Simulation summary

crystal; symmetry; system; method; remark; result; expt.
HgZn2PSb; P4mm; on the lattice of HgZn2PAs; PBE+D3(BJ); doubtful; mean distance to the nearest neighbour 2.580 Å; -
ZrC; Fm-3m; on the lattice of TaC; DFT (PBE); -; "density of states within about 0.2 eV of the Fermi level 0.136 states/eV per atom; shear modulus (Hill average) 223.6 GPa; Young's modulus (Hill average) 563.5 GPa; elastic constant C11 825.2 GPa; elastic constant C12 175.2 GPa; elastic constant C44 173.4 GPa"; "unstrained ZrC (B1, Fm-3m): Young's modulus = 400 GPa; unstrained ZrC (Fm-3m): shear modulus = 162 GPa, C11 = 470 GPa (roughly, at room temperature, from phonon dispersion curves), C12 = 100 GPa (roughly, at room temperature, from phonon dispersion curves), C44 = 160 GPa (roughly, at room temperature, from phonon dispersion curves)"
Y2InGaO6; P-6m2; -; BLYP; -; calculated band gap 2.38 eV; -
TaZn3; Pm-3m; -; r2SCAN meta-GGA; -; "density of states within about 0.2 eV of the Fermi level 0.299 states/eV per atom; mean Fermi velocity 6.157 10⁵ m/s"; -
MnFeCo2; P4mm; +1% uniaxial strain along [100]; r2SCAN meta-GGA; -; net moment 2.29 μB per atom; -
wurtzite AlP; -; -; DFT-LDA; -; "lowest optical phonon at the zone centre (negative if imaginary) 100.2 cm⁻¹; mean electronic relative permittivity 8.408; long-wavelength refractive index (mean over directions) 2.900; birefringence (extraordinary less ordinary index) 0.064"; "AlP (F-43m): electronic permittivity = 7.54; AlP (sphalerite, F-43m): refractive index = 3.1 (298 K, far infrared, below TO phonon (static))"
SbFeO2S; Pmm2; -; optB88-vdW; -; net moment 0.63 μB per atom; -
Ga2AlB3N6; Amm2; at 3 GPa; PBE+D3(BJ); -; "longest distance from Al to its first shell of neighbours 1.715 Å; change in volume -7.419 %"; -
TiNbMoN3; P3m1; -; SevenNet-0 (machine-learned potential); -; energy of formation -0.99 eV per atom; -
WMoO6; Amm2; -1.5% uniaxial strain along [010]; DFT (PBE); -; "energy relative to the unstrained cell 1.283 meV/atom; uniaxial stress, positive in tension -1.746 GPa"; -
In8P5As2Sb; R3m; -; PET-OMat-S (machine-learned potential); without LO-TO splitting; top optical phonon 306 cm⁻¹; -
MnCoSn2O6; R3; -; DFT (PBE); not the ground state; "lattice constant a 5.389 Å; lattice constant c 14.24 Å; density 6.222 g/cm³; mean distance to the nearest neighbour 2.068 Å; shortest distance from O to its first shell of neighbours 2.055 Å; longest distance from O to its first shell of neighbours 2.373 Å"; -
B1 SiC; -; -; non-SCC DFTB (tight binding); -; volume 11.4 Å³ per atom; SiC (R3m): volume = 10.33 Å³/atom (diffraction)
Ga3AlO6; Cm; -; DFT (PBEsol); -; hole mass (harmonic mean over directions) 3.902 m_e; -
rutile GeO2; -; +1.5% biaxial strain in the (001) plane; DFT (PBE); without LO-TO splitting; top optical phonon 762 cm⁻¹; unstrained GeO2 (rutile-type, P42/mnm): highest zone-centre phonon = 873 cm⁻¹ (300 K, micro-Raman spectroscopy)
Ni6InAs; P4/mmm; -1.5% biaxial strain in the (001) plane, other dimensions held; DFT (PBE); -; "energy relative to the unstrained cell 6.951 meV/atom; mean in-plane stress, positive in tension -6.016 GPa"; -
RbBr2Cl; P4/mmm; on the lattice of CsBr2Cl; HSE06@PBE; doubtful: the step to a band edge, which was taken from another method's bands, may not hold here; calculated smallest direct gap 2.924 eV; -
Pb3SSe2; P-3m1; -; DFT (PBEsol); without LO-TO splitting; top optical phonon 200 cm⁻¹; -
Ag2SnPbI6; P4/m; -; DFT (PBE); -; "density 4.940 g/cm³; mean distance to the nearest neighbour 3.188 Å; lattice constant a 8.538 Å; lattice constant c 6.008 Å; mean distance from the Ag site to its 8 nearest neighbours 3.906 Å"; -
TiNi; P4/nmm; +1% biaxial strain in the (001) plane; PET-OMAD-S (machine-learned potential); -; "energy relative to the unstrained cell 1.701 meV/atom; mean in-plane stress, positive in tension 2.058 GPa"; -
MoVS4; P-3m1; -1% uniaxial strain along [1-100]; PBE+D3(BJ); -; "lattice constant a 3.122 Å; lattice constant c 23.67 Å; density 4.546 g/cm³; mean distance to the nearest neighbour 2.361 Å; shortest distance from V to its first shell of neighbours 2.331 Å; longest distance from V to its first shell of neighbours 2.343 Å"; -
ferroelectric LiNbO3; R3c; started as R3c; DFT (PBE); -; energy of formation -2.56 eV per atom; formation enthalpy = -1342 kJ/mol (rhombohedral, powder, 298 K, oxide melt solution calorimetry with thermochemical cycle)
defect chalcopyrite ZnIn2Se4; -; +0.75% biaxial strain in the (001) plane; HSE06 hybrid DFT; -; calculated smallest direct gap 1.958 eV; unstrained ZnIn2Se4 (thiogallate, I-4): smallest direct gap = 1.82 eV (300 K, optical)
CoPd2NiAl4; I4mm; -; optB88-vdW; doubtful: it includes the strain energy of another functional's geometry; energy of formation -0.66 eV per atom; -